{"compound": "C18H8N4O2", "space_group": "#12", "method": "rVV10", "calculated E_g [eV]": 1.41}
{"compound": "MgCdCo2Ni2In2", "space_group": "P-4m2", "system": "at 8 GPa", "method": "PBEsol", "DOS within ~0.2 eV of E_F [states/eV per atom]": 0.552, "highest spin moment of any atom [μB]": 0.000}
{"compound": "Ba4CuAuBi2", "space_group": "P4/mmm", "method": "LDA+U", "volume per atom [Å3/atom]": 33.1}
{"compound": "CdKCO3Cl", "space_group": "#187", "method": "r²SCAN", "conduction-band effective mass [m0]": 0.37}
{"compound": "InScK2O4", "space_group": "#187", "system": "(0001) biaxial strain, ε = +2%", "method": "PBEsol", "volume per atom [Å3/atom]": 14.4}
{"compound": "C3Cl3N3", "space_group": "#15", "method": "SevenNet-0+D3(BJ) (machine-learned potential)", "E_f [eV/atom]": -0.12}
{"compound": "Cs3RbNa2BiAs", "space_group": "P3m1", "method": "r²SCAN", "mass per unit volume [g/cm^3]": 3.905, "mean distance to the closest neighbouring atom [Å]": 3.553, "lattice parameter a [Å]": 5.680, "lattice parameter c [Å]": 12.39, "mean first-shell distance at the Na site [Å]": 3.531}
{"compound": "Al3Ga2InP6", "space_group": "#156", "method": "PBEsol", "remark": "doubtful", "conduction-band effective mass [m0]": 0.19}
{"compound": "Cu7Rh", "space_group": "#187", "system": "P = 10 GPa", "method": "r²SCAN", "DOS within ~0.2 eV of E_F [states/eV per atom]": 0.356}
{"compound": "Y2Cu2O5", "space_group": "P42/m", "method": "PBEsol", "DOS within ~0.4 eV of E_F [states/eV per atom]": 0.344, "shear modulus (VRH average) [GPa]": 52.73, "Young's modulus (Voigt–Reuss–Hill average) [GPa]": 142.6, "C11 [GPa]": 244.3, "C12 [GPa]": 111.5, "C13 [GPa]": 93.92}
{"compound": "Ti13Ba2O22", "space_group": "#64", "method": "r²SCAN", "volume per atom [Å3/atom]": 11.1, "expt.": "volume 11.20 Å³/atom (diffraction)"}
{"compound": "MgZn5Se6", "space_group": "R32", "method": "MACE-MPA-0 (machine-learned potential)", "E_f [eV/atom]": -0.67}
{"compound": "RhFe4Ti5", "space_group": "#123", "method": "SevenNet-0 (machine-learned potential)", "shear modulus (VRH average) [GPa]": 20.88, "Young's modulus (Voigt–Reuss–Hill average) [GPa]": 60.31, "C11 [GPa]": 251.8, "C12 [GPa]": 139.8, "C13 [GPa]": 148.5, "C33 [GPa]": 244.1}
{"compound": "MoW5Ta", "space_group": "#42", "method": "PBEsol", "volume per atom [Å3/atom]": 15.9}
{"compound": "IrTeBr", "space_group": "#160", "method": "RPA@r2SCAN", "remark": "doubtful: it includes the strain energy of another functional's geometry", "E_f [eV/atom]": -0.32}
{"compound": "NiK2H4", "space_group": "#139", "method": "SCAN", "remark": "doubtful: it includes the strain energy of another functional's geometry", "E_f [eV/atom]": -0.27}
{"compound": "GaNiPd2", "space_group": "#123", "method": "PBEsol+DMFT", "maximum short-time (τ = 0) d-shell moment [μB]": 1.050}
{"compound": "zinc-blende titanium(III) nitride", "method": "MS2", "DOS within ~0.4 eV of E_F [states/eV per atom]": 0.390}
{"compound": "Ni3Pt4W", "space_group": "#139", "method": "HSE06", "calculated E_g [eV]": 0.00}
{"compound": "NiLaBaSbO6", "space_group": "#8", "method": "r²SCAN", "remark": "doubtful", "conduction-band effective mass [m0]": 1.06}
{"compound": "Fe9Co2Pt", "space_group": "P4/mmm", "method": "r²SCAN", "bulk elastic modulus [GPa]": 194}
{"compound": "SnNi6Ca2C", "space_group": "#166", "system": "(0001) biaxial strain, ε = -2.4%", "method": "r²SCAN", "remark": "doubtful: the average over energy may be far from the value at the Fermi level itself, and can even change the other way", "DOS within ~0.2 eV of E_F [states/eV per atom]": 0.478}
{"compound": "UNaK2F6", "space_group": "#225", "method": "PBEsol+U", "highest spin moment of any atom [μB]": 2.276}
{"compound": "AlRuSr2O6", "space_group": "#225", "method": "MACE-MPA-0 (machine-learned potential)", "remark": "not the ground state; without LO-TO splitting", "ω_max(Γ) [1/cm]": 733}
{"compound": "Pd4B", "space_group": "#166", "method": "PET-OMAD-S (machine-learned potential)", "E_f [eV/atom]": -0.15}
{"compound": "thortveitite-type Mg2As2O7", "space_group": "C2/m", "system": "+1% uniaxial strain along [010]", "method": "PBEsol0", "calculated minimum direct energy gap [eV]": 6.023, "median optical excitation energy [eV]": 13.30}
{"compound": "InNbO4 (indium orthoniobate)", "space_group": "#13", "method": "DSH", "calculated E_g [eV]": 5.75}
{"compound": "Pb2Zn2SSe3", "space_group": "P3m1", "method": "HSE06", "calculated minimum direct energy gap [eV]": 2.017, "reciprocal of the direction-averaged inverse hole effective mass [m0]": 0.492}
{"compound": "Zn2Au9Fe", "space_group": "#123", "method": "MS-B86bl", "remark": "doubtful: it includes the strain energy of another functional's geometry", "E_f [eV/atom]": -0.08}
{"compound": "Hf3STe5", "space_group": "#156", "method": "rev-vdW-DF2", "calculated E_g [eV]": 0.00}
{"compound": "In5GaAs2Sb4", "space_group": "Cm", "method": "PET-OMat-S (machine-learned potential)", "θ_D from the mean sound velocity [K]": 208.7}
{"compound": "NbGaF8", "space_group": "#65", "method": "HSE06+D3", "energy at which optical absorption first reaches 10 per micrometre [eV]": 7.648, "optical reflectivity at a wavelength of 589 nm [%]": 4.346, "refractive index at a wavelength of 589 nm": 1.527, "k at 589 nm": 0.000, "refractive index at a wavelength of 193 nm": 1.816, "k at 193 nm": 0.053}